First-principles data

Q: What does vdW-DF give for MgI2 (R-3m) (-0.8% biaxial strain in the (0001) plane)?
A: The strain energy Es is 0.878 meV atom⁻¹ and the mean in-plane stress σ∥ (positive = tensile) is -0.482 GPa.

Task: estimate the SCAN result for tetragonal cesium indium niobium oxide (CsInNb₂O₇) (P4/mmm) (remark: doubtful: it includes the strain energy of another functional's geometry).
Answer: formation energy -2.40 eV per atom

Q: What does MACE-MPA-0 (machine-learned potential) give for AgCu4NiSn2 (Pm) (+1.6% biaxial strain in the (010) plane, other dimensions held)?
A: The strain energy Es is 5.043 meV atom⁻¹ and the mean in-plane stress σ∥ (positive = tensile) is 3.187 GPa.

Q: What does DFT-LDA give for zinc-blende CuCl (F-43m)?
A: The directional harmonic mean hole mass ⟨1/mh*⟩⁻¹ is 0.566 m_0.
Experimentally, it has a hole mass of 2 m_e (experimental value from a literature table).

Q: What does DFT-LDA give for GeSSe (P3m1)?
A: The elastic constant C44 is 14.10 GPa.

Task: estimate the GGA-PBE result for tetragonal W-Al compound WAl₄ (I4/m) ((100) in-plane biaxial strain of +2.4%, no out-of-plane cell relaxation).
Answer: ⟨dNN⟩ 2.702 Å, shortest Al–neighbor distance in the first coordination shell 2.664 Å and maximum first-shell bond length around aluminum 3.121 Å

Q: What does B3LYP give for zinc-blende gallium(III) phosphide?
A: The calculated Eg (direct) is 3.136 eV.
Experiment gives GaP (F-43m) a smallest direct gap of 2.77 eV (298 K, spectroscopic ellipsometry).

Task: estimate the GGA-PBEsol result for trigonal Al₃PAs₂ (P3m1) ((0001) in-plane biaxial strain of +1.5%, no out-of-plane cell relaxation).
Answer: calculated Eg (direct) 1.908 eV

Q: What does GGA-PBEsol give for Ta3NbRu4 (I4/mmm)?
A: The formation energy is -0.29 eV per atom.

Q: What does PET-OMat-S (machine-learned potential) give for A15 vanadium-gallium ((001) biaxial strain, ε = -1%)?
A: The V/N is 13.7 Å3/atom.

Task: estimate the GFN1-xTB (tight binding) result for dhcp palladium (P6₃/mmc).
Answer: elastic constant C44 14.82 GPa, Poisson's ratio from the Hill-averaged bulk and shear moduli 0.457, vL (polycrystal) 3.858 km/s, polycrystalline transverse sound velocity 1.082 km/s and Debye temperature from elastic constants 146.1 K
As measured, Pd (Fm-3m) has a Poisson's ratio of 0.375 and a Debye temperature of 274 K (bulk value). As measured, Pd (cubic, Fm-3m) has a transverse speed of sound of 2.005 km/s (0 K). As measured, Pd (fcc, Fm-3m) has a longitudinal speed of sound of 4.54 km/s (293 K).

Q: What does MACE-MPA-0 (machine-learned potential) give for rhombohedral copper nickel oxide (Cu₅NiO₈) (R3̄m)?
A: The GH is 37.67 GPa, the aggregate Young's modulus Y (VRH) is 104.6 GPa, the elastic constant C11 is 214.4 GPa, the elastic constant C12 is 125.9 GPa, the elastic constant C13 is 121.3 GPa and the elastic constant C33 is 241.4 GPa.

Task: estimate the revTPSS result for cubic vanadium ruthenium germanide (V₆RuGe) (Pm3̄).
Answer: density of states N(E) averaged over approximately EF ± 0.2 eV 0.898 states/eV per atom

Task: estimate the GGA-PBE result for monoclinic AlGa₃P₃As (Cm).
Answer: density 3.897 g/cm^3, ⟨dNN⟩ 2.393 Å, unit-cell edge length a 13.05 Å, b-axis lattice constant 3.933 Å, c lattice constant 6.814 Å and lattice angle β of the conventional cell 100.0 deg

Q: What does GGA-PBEsol give for hexagonal tantalum niobium carbide (TaNbC₂) (P6̄m2) (at 5 GPa)?
A: The calculated energy band gap is 0.00 eV.

Q: What does Stillinger-Weber (force field) give for monoclinic Zn₈S₇Se (Pm) (+3% strain applied along the [010] axis)?
A: The strain energy Es is 4.149 meV atom⁻¹ and the stress along the uniaxial loading direction (positive for tension) is 2.382 GPa.

Q: What does EAM (force field) give for trigonal Pt-Ni-Al compound PtNiAl (P3m1) (remark: doubtful: it relaxed to a cell whose proportions differ from the given one's by over 8%; without LO-TO splitting)?
A: The highest phonon wavenumber at q = 0 (without LO–TO splitting) is 284 cm-1.

Q: What does SevenNet-0 (machine-learned potential) give for orthorhombic Cu-Fe-Sn compound Cu₂FeSn (Amm2) (at 2 GPa)?
A: The V/N is 13.9 Å3/atom.

Q: What does GGA-PBE give for HfSn2GeO8 (Pm)?
A: The calculated energy band gap is 1.74 eV.

Task: estimate the optB86b-vdW result for monoclinic Nb₂W₃C₂N₃ (Pm).
Answer: density of states N(E) averaged over approximately EF ± 0.2 eV 0.175 states/eV per atom

Q: What does revTPSS give for monoclinic titanium tantalum vanadium silicide (TiTaVSi₆) (P2) (remark: doubtful: it includes the strain energy of another functional's geometry)?
A: The formation energy is -0.66 eV per atom.

Task: estimate the GGA-PBE result for beta-tungsten disilicide.
Answer: unit-cell edge length a 4.615 Å, c lattice constant 6.646 Å, density 9.754 g/cm^3 and ⟨dNN⟩ 2.579 Å
Measurements on it find a = 4.614, c = 6.414 Å (hexagonal) and a density of 10.12 g/cm³ (CrSi2 type (C40), X-ray density).

Q: What does DFT-LDA give for orthorhombic PZT 50/50 (Pmm2) ((010) biaxial strain, ε = -1.2%)?
A: The strain energy Es is 2.819 meV atom⁻¹ and the mean in-plane stress σ∥ (positive = tensile) is -2.919 GPa.

Task: estimate the PBE+D3(BJ) result for hexagonal tungsten molybdenum sulfide (W₃MoS₈) (P6̄m2) ((0001) biaxial strain, ε = -3%).
Answer: strain along the (0001) plane normal 1.028 %

Q: What does HSE06@PBE give for orthorhombic mercury(I) tellurite (Pma2) (remark: doubtful: the step to a band edge, which was taken from another method's bands, may not hold here)?
A: The calculated energy band gap is 2.80 eV.

Task: estimate the GGA-PBE result for orthorhombic PbSnSTe (Pmm2) ((001) biaxial strain, ε = -0.5%).
Answer: V/N 32.0 Å3/atom

Task: estimate the PBE+D3(BJ) result for trigonal In₃GaSe₂S₂ (P3m1).
Answer: V/N 26.6 Å3/atom

Q: What does r²SCAN give for 19H-SiC (P3m1) (+2.25% biaxial strain in the (11-20) plane)?
A: The calculated Eg (direct) is 3.385 eV.
Experimentally, unstrained SiC (3C, F-43m) has a smallest direct gap of 5.8 eV (X5v-X1c critical point transition, assigned with band calculation, reflectivity).

Q: What does PET-OMat-S (machine-learned potential) give for hexagonal V-Sn compound VSn₂ (P6₄22) (+2.4% strain applied along the [0001] axis)?
A: The V/N is 20.0 Å3/atom.
Experiment gives unstrained VSn2 (Fddd) a volume of 20.24 Å³/atom (diffraction).

Task: estimate the GGA-PBEsol result for rhombohedral GePb₃C₄ (R3m).
Answer: formation energy 1.28 eV per atom

Task: estimate the GGA-PBE result for orthorhombic strontium manganese phosphide (SrMn₂P₄) (Fddd).
Answer: calculated E_CBM − E_VBM over the mesh k-points only (may exceed the true Eg, taken as 0 if below 0.1 eV) 0.00 eV

Q: What does r²SCAN give for tetragonal Zr₂Nb₃C₂N₃ (I4mm) ((100) biaxial strain, ε = +3%)?
A: The V/N is 12.2 Å3/atom.